Simulation summary

orthorhombic MgO [#72]
functional: r2SCAN meta-GGA
atomic volume: 11.5 A^3/atom
experiment: MgO (Fm-3m): volume = 9.34 Å³/atom (diffraction)